DFT results

Calculations on the (001) surface of monoclinic YSeO$_3$F (P2$_1$/m, no. 11) (terminated by O over Se, from the bulk band edges) with r²SCAN yield a conduction band minimum below the vacuum level of 2.48 eV. With HSE06, we obtain for the (001) surface of CdZnSi2As4 (I-4) (ending in half a plane of As over CdSi, from the bulk band edges) a conduction band minimum below the vacuum level of 3.89 eV. With r²SCAN, we obtain for the (100) surface of BaAg2GeS4 (I-42m) (ending in 2 S over BaAg2Ge, from the bulk band edges) a conduction band minimum below the vacuum level of 4.08 eV. With HSE06, we obtain for the (010) surface of orthorhombic ScMnBa$_2$S$_5$ (Cmc2$_1$, no. 36) (terminated by S over S and Mn, from the bulk band edges) a conduction band minimum below the vacuum level of 4.95 eV. With r²SCAN, we obtain for the (11-23) surface of rhombohedral NbLi$_7$O$_6$ (R3, no. 146) (terminated by Li over Li and Li, from the bulk band edges) a conduction band minimum below the vacuum level of 0.62 eV. Calculations on the (10-10) surface of Ge3TeSe2 (P3m1) (ending in half a plane of GeSe over GeSe, from the bulk band edges) with r2SCAN+rVV10 yield a conduction band minimum below the vacuum level of 4.19 eV. Calculations on the (100) surface of monoclinic C$_9$H$_7$AgBF$_4$N$_7$ (P2$_1$/m, no. 11) (terminated by 2 H over 2 H, 2 C (out of C$_4$N$_2$), 2 C, 2 C, 3 N, 2 H, C$_2$N$_2$ (out of C$_4$N$_2$), F and F, from the bulk band edges) with r2SCAN+rVV10 yield a conduction band minimum below the vacuum level of 2.68 eV. Calculations on the (011) surface of anapaite (Ca$_2$Fe(PO$_4$)$_2$·4H$_2$O) (terminated by CaH over 2 O, from the bulk band edges) with r2SCAN+U yield a conduction band minimum below the vacuum level of -0.08 eV. With HSE06, we obtain for the (010) surface of monoclinic Sr$_4$Te$_3$S (P2/c, no. 13) (terminated by 2 Te over 2 Sr, from the bulk band edges) a conduction band minimum below the vacuum level of 2.63 eV. With r²SCAN, we obtain for the (010) surface of BiNbO4 (Cmc21) (ending in O over Bi, from the bulk band edges) a conduction band minimum below the vacuum level of 3.99 eV. Calculations on the (010) surface of triclinic lanthanum hypophosphite (P-1, no. 2) (terminated by HO over H, from the bulk band edges) with HSE06 yield a conduction band minimum below the vacuum level of 0.31 eV. With r²SCAN, we obtain for the (110) surface of EuAl3(BO3)4 (C2) (ending in O over O and Al, from the bulk band edges) a conduction band minimum below the vacuum level of 6.99 eV. With HSE06, we obtain for the (001) surface of triclinic In$_2$ZnTeSe$_3$ (P1, no. 1) (terminated by a half-occupied layer of In over Te, from the bulk band edges) a conduction band minimum below the vacuum level of 4.03 eV. With HSE06, we obtain for the (001) surface of orthorhombic CrLa$_2$N$_4$ (Pnma, no. 62) (terminated by La over 2 N, from the bulk band edges) a conduction band minimum below the vacuum level of 1.07 eV. Calculations on the (001) surface of triclinic Nb$_8$Li$_7$O$_{24}$ (P1, no. 1) (terminated by O over O, O and 2 Nb, from the bulk band edges) with HSE06 yield a conduction band minimum below the vacuum level of 5.86 eV. With HSE06, we obtain for the (010) surface of monoclinic Fe$_2$Rb$_4$O$_5$ (C2/c, no. 15) (terminated by Rb over Rb and 2 O, from the bulk band edges) a conduction band minimum below the vacuum level of -0.32 eV. Calculations on the (310) surface of skutterudite iridium triphosphide (terminated by P over 2 P, 2 P (out of 3 P) and 2 Ir, from the bulk band edges) with r²SCAN yield a conduction band minimum below the vacuum level of 4.18 eV. Calculations on the (100) surface of calcium ferrite-type magnesium aluminate (terminated by O over Al, from the bulk band edges) with r²SCAN yield a conduction band minimum below the vacuum level of -0.45 eV. With r2SCAN+U, we obtain for the (110) surface of tetragonal SnMnGeO$_6$ (P4$_2$nm, no. 102) (terminated by 2 O over O, from the bulk band edges) a conduction band minimum below the vacuum level of 6.10 eV. With HSE06, we obtain for the (001) surface of orthorhombic H$_3$OCdCl$_3$ (Pnma, no. 62) (terminated by H over O, from the bulk band edges) a conduction band minimum below the vacuum level of 2.36 eV. With HSE06, we obtain for the (001) surface of tetragonal PrTeCl (P4/nmm, no. 129) (terminated by a half-occupied layer of Cl over Pr, from the bulk band edges) (remark: 4f levels left out) a conduction band minimum below the vacuum level of 5.10 eV. In experiments on InSe (layered, R3m), the electron affinity is 4.45 eV (few layers). With HSE06, we obtain for the (100) surface of InSe (Pnnm) (ending in Se over In and Se, from the bulk band edges) a conduction band minimum below the vacuum level of 5.48 eV. Calculations on the (110) surface of Cu6SnWS8 (F-43m) (ending in half a plane of Cu4S4 over Cu2SnWS4, from the bulk band edges) with HSE06 yield a conduction band minimum below the vacuum level of 4.05 eV. Calculations on the (131) surface of orthorhombic Cu$_2$CsBr$_3$ (Cmcm, no. 63) (terminated by Cu over Br, from the bulk band edges) with HSE06 yield a conduction band minimum below the vacuum level of 2.56 eV.